Calculated properties

LDA gives hexagonal La2O3 (space group P-3m1) (+1% uniaxial strain along [0001]) a calculated smallest direct gap of 3.814 eV. Experiment gives La2O3 (C-form, Ia-3) an optical gap of 5.6 eV (film, onset of strong absorption, UV absorption edge). PBEsol gives Ge$_7$Si$_3$ (space group Imm2) a lattice constant a of 3.966 Å, a lattice constant b of 19.82 Å, a lattice constant c of 5.605 Å, a density of 4.468 g/cm³ and a mean distance to the nearest neighbour of 2.405 Å. PBEsol predicts that InAlPSb (space group R3m) (-2% biaxial strain parallel to (0001)) has a lowest optical phonon at the zone centre (negative if imaginary) of 48.14 cm⁻¹. r2SCAN gives Cd$_3$Be$_3$S$_5$Se (space group P3m1) (uniaxial strain ∥ [0001]: -1%) a hole mass (harmonic mean over directions) of 0.613 m_e, an energy relative to the unstrained cell of 0.954 meV/atom and a uniaxial stress, positive in tension of -1.384 GPa. RPBE predicts that ScCd$_2$ (space group Fd$\bar{3}$m) has a calculated band gap of 0.00 eV. PBE0@PBE gives an isolated sheet of Al$_4$TeSe$_2$S (uniaxially strained in-plane by +4%, normal to a shortest lattice vector, remaining dimensions unchanged) a calculated band gap of 2.84 eV. PBEsol predicts that CdHgS$_2$ (space group P3m1) (+1.6% biaxial strain parallel to (10$\bar{1}$0)) has an energy relative to the unstrained cell of 2.918 meV/atom and a mean in-plane stress, positive in tension of 1.256 GPa. PBE+D3(BJ) predicts that VSn$_3$S$_4$Se$_4$ (space group P$\bar{3}$m1) (uniaxial strain ∥ [1$\bar{1}$00]: -2%) has a lattice constant a of 3.607 Å, a lattice constant c of 23.41 Å, a density of 5.294 g/cm³, a mean distance to the nearest neighbour of 2.567 Å, a shortest distance from S to its first shell of neighbours of 2.554 Å and a longest distance from S to its first shell of neighbours of 2.582 Å. PBEsol gives ZnSnPBi (space group I2$_1$2$_1$2$_1$) a lowest optical phonon at the zone centre (negative if imaginary) of 43.73 cm⁻¹. LDA predicts that Sr2BiTaO6 (space group I4/m) has a mean electron mass of 0.59 m_e. LDA gives cubic PdS$_2$ a density of states within about 0.4 eV of the Fermi level of 0.551 states/eV per atom, a shear modulus (Hill average) of 25.50 GPa, a Young's modulus (Hill average) of 71.71 GPa, an elastic constant C11 of 147.2 GPa, an elastic constant C12 of 116.9 GPa and an elastic constant C44 of 36.12 GPa. PBEsol gives Y2ScInN4 (space group R3m) (at 16 GPa) a hole mass (harmonic mean over directions) of 0.406 m_e. RPBE+D3 predicts that simple hexagonal Sn has a volume of 28.1 Å³/atom. In the lab, Sn (I41/amd) shows a volume of 27.05 Å³/atom (diffraction). LDA predicts that Ti$_4$CN$_3$ (space group Cmmm) (uniaxial strain ∥ [001]: +3.6%) has a density of states within about 0.2 eV of the Fermi level of 0.392 states/eV per atom. LAK predicts that BaPt$_3$O$_6$ (space group Cmmm) has a density of states within about 0.2 eV of the Fermi level of 0.183 states/eV per atom. SCAN gives HfSiC2 (space group P63mc) a calculated smallest direct gap of 1.403 eV.